DFT results

At the LDA level, HfVGa4 in Pmmm shows a magnetic moment of 0.11 μB per atom.

At the PBE level, Na4PNBr2 in P3m1 shows a formation energy of -0.84 eV per atom.

According to PBE, HfSiC2 in P63mc has a formation energy of -0.06 eV per atom.

At the Stillinger-Weber (force field) level, wurtzite CdTe in P6_3mc (at 2 gigapascals) shows a volume of 32.3 Å³ per atom. When CdTe (F-43m) at ambient pressure is measured, the volume is 34.01 Å³/atom (diffraction).

At the LDA level, SnSi2O6 in C2 (-2% uniaxial strain along [100]) shows an energy relative to the unstrained cell of 0.693 meV/atom and a uniaxial stress, positive in tension of -0.621 GPa.

At the PET-MAD-S 1.6 (machine-learned potential) level, La2VMoN4 in P-6m2 shows a bulk modulus of 194 GPa.

According to r²SCAN, ordered Sn0.125Si0.375Ge0.5 in P-4m2 (remark: without LO-TO splitting) has a highest zone-center phonon of 398 cm⁻¹.

At the LDA level, AuInSSe in P3m1 shows a volume of 24.8 Å³ per atom.

At the PBE level, Mg2Ti3NiC in Fd-3m shows a lattice constant a of 11.78 Å.

At the HSE06@PBE level, HfO2 in P42/nmc (+1.5% shear strain between [100] and [001]) shows a calculated smallest direct gap of 6.557 eV. Measurements on unstrained HfO2 (monoclinic, P21/c) find a smallest direct gap of 5.61 eV (powder, 300 K, diffuse reflectance).

At the rVV10 level, FeTaS2Se2 in P-6m2 shows a lattice constant a of 3.355 Å, a lattice constant c of 12.19 Å, a density of 6.416 g/cm³ and a mean distance to the nearest neighbour of 2.468 Å.

According to r²SCAN, GeCSi6 in Cm has a formation energy of 0.18 eV per atom.